When Ta5Ge (Cm) is calculated with DFT-r2SCAN, the V/N is 17.6 Å³ per atom.

We ran r2SCAN+rVV10 on Cs3TlI4 (No. 166) and found that its V/N is 52.5 Å³ per atom.

When Li6LaAs3 (No. 166) is calculated with DFT-r2SCAN, the V/N is 17.3 Å³ per atom.

When Fe3TeI4 (No. 7) is calculated with r2SCAN+U+rVV10, the V/N is 31.8 Å³ per atom.

When S4O12 (No. 114) is calculated with r2SCAN+D4, the V/N is 13.3 Å³ per atom. When S4O12 (Pna21) is measured, the volume is 14.49 Å³/atom (diffraction).

We ran DFT-HSE06 on SrB4O7 (C2) and found that its V/N is 8.4 Å³ per atom. As measured, SrB4O7 (Pmn21) has a volume of 8.37 Å³/atom (diffraction).

When W2P5 (No. 62) (nonmagnetic calculation) is calculated with r2SCAN+rVV10, the V/N is 14.9 Å³ per atom.

When CoSnO4 (No. 14) is calculated with r2SCAN+U+rVV10, the V/N is 10.2 Å³ per atom.

We ran DFT-PBEsol on La3Cr2N6 (I4/mmm) and found that its V/N is 13.0 Å³ per atom.

We ran DFT-r2SCAN on BaZnO (No. 123) and found that its V/N is 20.2 Å³ per atom.

We ran r2SCAN+U+rVV10 on NiIrCl5 (No. 15) and found that its V/N is 21.2 Å³ per atom.

When BaCo2GeO6 (No. 2) is calculated with r2SCAN+U, the V/N is 12.5 Å³ per atom.

When K4FeTe3 (Cc) is calculated with DFT-r2SCAN, the V/N is 39.5 Å³ per atom.

When Sn2VO5 (No. 9) is calculated with r2SCAN+U+rVV10, the V/N is 11.7 Å³ per atom.

When SrCa2In2N4 (No. 58) is calculated with DFT-r2SCAN, the V/N is 16.8 Å³ per atom.

We ran DFT-r2SCAN on TaBeB (P-62m) and found that its V/N is 10.2 Å³ per atom.

We ran DFT-r2SCAN on NbO2 (C2/m) and found that its V/N is 11.5 Å³ per atom. Measurements on NbO2 (I41/a) find a volume of 11.59 Å³/atom (diffraction).

We ran r2SCAN+U on V3O7 (No. 15) and found that its V/N is 12.2 Å³ per atom.

We ran DFT-r2SCAN on TbTiVN4 (No. 2) and found that its V/N is 13.7 Å³ per atom.

When HfGeS3 (Pnma) is calculated with vdW-DF-cx, the V/N is 22.1 Å³ per atom.

We ran DFT-r2SCAN on RhTi4N3 (P63/mmc) and found that its V/N is 10.9 Å³ per atom.

We ran revTPSS on Mn3Be (No. 223) and found that its V/N is 9.7 Å³ per atom.

We ran r2SCAN+rVV10 on MoTcBr7 (No. 12) and found that its V/N is 28.5 Å³ per atom.

We ran r2SCAN+rVV10 on NaIn4As3 (No. 164) and found that its V/N is 27.7 Å³ per atom.